DFT results

Ba2CN2Br2(010) slab (C2/m, #12), 9.2 Å thick layer by DFT-HSE06 → calculated Eg 4.02 eV
La3NiAl5 (P-62m, #189), Sn_Al (6-fold site), 10% Sn substitution by DFT-r2SCAN → a-axis lattice constant 7.282 angstrom, c-axis length 4.527 angstrom, average bond length at the dopant site (6 nearest neighbors) 2.948 angstrom, relative change in mean atomic volume 1.474 %
InGa2Al5N8 (C222, #21), neutral Al_Ga, 32-atom host supercell by DFT-HSE06 → calculated largest energy gap near the Fermi level 3.865 eV, calculated gap between the highest occupied and lowest unoccupied levels 3.865 eV
Ga5AlAsSb5 (Pm, #6), neutral Al_Ga (site 1 of 5), 24-atom supercell, elemental reference states by DFT (LDA) (remark: doubtful: it includes the strain energy of another functional's geometry) → ΔEf -0.15 eV
CoBr2 (P-3m1, #164), 2D sheet, 1-layer by vdW-DF-cx+U+SOC → E_vac − E_CBM 4.50 eV
Mn2FePtNi2 (P4mm, #99) by PBEsol+DMFT → max. long-lived d moment (PM state) 3.746 μ_B, highest instantaneous on-site magnetic moment of the d electrons 3.869 μ_B
Sc2ZnGa(110) slab (Fm-3m, #225), 4.7 Å thick layer by WC → WF 3.01 eV
In8AlGaAs10 (Cm, #8) by DFT-r2SCAN → calculated density 5.375 g cm⁻³, nearest-neighbor distance averaged over all atoms 2.568 angstrom, a-axis lattice constant 7.371 angstrom, b lattice parameter 21.29 angstrom, c-axis length 7.371 angstrom, β (conventional cell) 109.5 °
Fe6Co2N (I4/mmm, #139) by MACE-MPA-0 (machine-learned potential) (remark: without LO-TO splitting) → top zone-centre optical mode 779 1/cm
TaSnSe2 (P6_3/mmc, #194), neutral B_i, 32-atom supercell, elemental reference states by vdW-DF-cx (remark: doubtful: it includes the strain energy of another functional's geometry) → ΔEf 2.22 eV
NiCo2Ge2 (P-6m2), (11-20) surface, 3.9 Å film by DFT-PBEsol (remark: not the ground state; doubtful) → spin polarization near the Fermi level -27.57 %
delta-YH2 by DFT-r2SCAN → volume per atom 11.7 Å3/atom; vs experimental value: volume 12.02 Å³/atom (diffraction)
NbTi2TeSe5 (Cm, #8) by DFT-HSE06 (remark: doubtful: it includes the strain energy of another functional's geometry) → mixing energy relative to NbTi2Te6 and NbTi2Se6 in the C2/m structure 3.852 meV/atom
CaCu2GaGe (Imm2, #44) by DFT-HSE06 (remark: doubtful: it includes the strain energy of another functional's geometry) → formation energy from the elements -0.32 eV atom⁻¹
Ca6TaO8 (Fm-3m) by optB88-vdW (remark: doubtful: it includes the strain energy of another functional's geometry) → formation energy from the elements -3.28 eV atom⁻¹
SrZnGa(100) slab (Imm2, #44), 6.9 Å thick layer by DFT-HSE06 (remark: doubtful: it includes the strain energy of another functional's geometry) → surface energy γ 0.86 J/m^2
Sr2MnO3Cl(100) slab (P4/nmm, #129), 3.9 Å thick layer by DFT-PBEsol → surface energy γ 0.74 J/m^2
Sc3GaAl4N8 (Cm, #8), Ti_Sc (site 1 of 3), 1 out of 6 by DFT-PBEsol → calculated largest energy gap near the Fermi level 2.986 eV, calculated gap between the highest occupied and lowest unoccupied levels 0.000 eV
cooperite (PtS), Y_Pt, 1 out of 16 by SevenNet-l3i5 (machine-learned potential) → substitution energy -2.86 eV
Ta3Nb5P8 (Amm2), W substituting for Nb (site 3 of 4), 1 in 10 by vdW-DF (remark: doubtful: it includes the strain energy of another functional's geometry) → substitution energy 1.21 eV
wolframite-type ScTaO4 by MS1 → volume per atom 11.8 Å3/atom
ScAl2 (Cmmm), neutral Al vacancy, 72-atom cell, Al-rich by DFT-HSE06 (remark: doubtful: it includes the strain energy of another functional's geometry) → ΔEf 1.49 eV
Sr3Cu2Sn4 (C2/m, #12) by PET-MAD-S 1.6 (machine-learned potential) (remark: without LO-TO splitting) → top zone-centre optical mode 206 1/cm
MgInVCl6 (P312, #149), neutral v_Cl, 27-atom host supercell by DFT-PBEsol → DOS near EF (about ±0.4 eV) 0.435 states/eV per atom, spin polarization near the Fermi level 100 %, total magnetization of the cell 7 μ_B, maximum atom-resolved spin moment 2.013 μ_B